Simulation summary

Mo4RuSi3 (space group I4/mcm), (101) surface; r2SCAN; electron work function: 4.66 eV
IrInS3 (space group #141); r2SCAN+rVV10; cell volume per atom: 20.7 Å3/atom
Ag2O3 (space group Fdd2); r2SCAN+rVV10; cell volume per atom: 12.2 Å3/atom; vs experiment: volume = 12.36 Å³/atom (diffraction)
La2Sb2O7 (space group #227); r2SCAN; net magnetization: 0.00 Bohr magnetons per atom
Tc5Si3 (space group #123), spin-orbit: if heavy; anisotropic Eliashberg theory in r2SCAN; anisotropic Eliashberg T_c (r2SCAN, with any spin-orbit correction): 4.4 K
Sn2PdTl2Cs2Te9 (space group #69); HSE06; calculated energy band gap: 0.65 eV
ScGaO3 (space group R-3); r2SCANh; calculated energy band gap: 5.90 eV
Rb2Hf3O6(O2) (space group C2/m); HSE06; net magnetization: 0.00 Bohr magnetons per atom
In8Cu9Eu2 (space group #166); r2SCAN; cell volume per atom: 18.1 Å3/atom
SF7B (space group #146); HSE06+D3; cell volume per atom: 18.4 Å3/atom; vs experiment: SF7B (Pnma): volume = 13.77 Å³/atom (diffraction)
InTbF4 (space group #8); r2SCAN; enthalpy of formation: -3.52 eV per atom
ScPSe4 (space group C2/m); HSE06; calculated minimum direct band gap: 1.79 eV; ρ: 3.61 g/cm³; energy above the convex hull of competing phases: -13 meV per atom